At the Boltzmann equation in PET-MAD, on a structure that the potential relaxed and DFT didn't level, orthorhombic Ge2ON2 (space group Amm2) (temperature: 300) shows a ratio of coherences' conductivity κ_C to total lattice thermal conductivity at 300 K (Boltzmann equation, machine-learned force field) of 0.54 %, a proportion of heat-carrying phonon scattering due to 4-phonon interactions at 300 K (Peierls-Boltzmann equation, machine-learning force field) of 7.5 %, a phonon mean free path at 50% cumulative lattice thermal conductivity at 300 K (BTE, machine-learning potential) of 84.7 nm, a lattice thermal conductivity κ_a at 300 K (Boltzmann transport, ML potential) of 41.93 W/(m·K), a BTE-calculated LTC along the b axis at 300 K using a machine-learning force field (MLFF) of 16.44 W/(m·K) and a κ_L along c at 300 K (MLIP-BTE) of 15.00 W/(m·K).
As measured, ZnSnP2 (I-42d) has a thermal conductivity of 4.2 W/(m K) (polycrystal, 300 K, flash thermal diffusivity). At the Boltzmann equation in PET-MAD, on a structure that the potential relaxed and DFT didn't level, ZnSnP2 (space group I-42d) (temperature: 300) shows a ratio of coherences' conductivity κ_C to total lattice thermal conductivity at 300 K (Boltzmann equation, machine-learned force field) of 0.56 %, a proportion of heat-carrying phonon scattering due to 4-phonon interactions at 300 K (Peierls-Boltzmann equation, machine-learning force field) of 14.0 %, a phonon mean free path at 50% cumulative lattice thermal conductivity at 300 K (BTE, machine-learning potential) of 350.8 nm, a lattice thermal conductivity κ_a at 300 K (Boltzmann transport, ML potential) of 35.38 W/(m·K), a BTE-calculated LTC along the b axis at 300 K using a machine-learning force field (MLFF) of 35.38 W/(m·K) and a κ_L along c at 300 K (MLIP-BTE) of 34.93 W/(m·K).
According to Boltzmann equation in PET-MAD, on a structure that the potential relaxed and DFT didn't, trigonal CsLaNi3Hf2Te6 (space group P31m) (temperature: 300) has a ratio of coherences' conductivity κ_C to total lattice thermal conductivity at 300 K (Boltzmann equation, machine-learned force field) of 19.43 %, a proportion of heat-carrying phonon scattering due to 4-phonon interactions at 300 K (Peierls-Boltzmann equation, machine-learning force field) of 7.4 %, a phonon mean free path at 50% cumulative lattice thermal conductivity at 300 K (BTE, machine-learning potential) of 6.0 nm, a lattice thermal conductivity κ_a at 300 K (Boltzmann transport, ML potential) of 0.77 W/(m·K), a BTE-calculated LTC along the b axis at 300 K using a machine-learning force field (MLFF) of 0.77 W/(m·K) and a κ_L along c at 300 K (MLIP-BTE) of 0.08 W/(m·K).
At the Boltzmann equation in PET-MAD, on a structure that the potential relaxed and DFT didn't level, rhombohedral La2AsP (space group R-3m) (temperature: 300) shows a ratio of coherences' conductivity κ_C to total lattice thermal conductivity at 300 K (Boltzmann equation, machine-learned force field) of 0.78 %, a proportion of heat-carrying phonon scattering due to 4-phonon interactions at 300 K (Peierls-Boltzmann equation, machine-learning force field) of 7.9 %, a phonon mean free path at 50% cumulative lattice thermal conductivity at 300 K (BTE, machine-learning potential) of 40.9 nm, a lattice thermal conductivity κ_a at 300 K (Boltzmann transport, ML potential) of 8.85 W/(m·K), a BTE-calculated LTC along the b axis at 300 K using a machine-learning force field (MLFF) of 8.85 W/(m·K) and a κ_L along c at 300 K (MLIP-BTE) of 10.67 W/(m·K).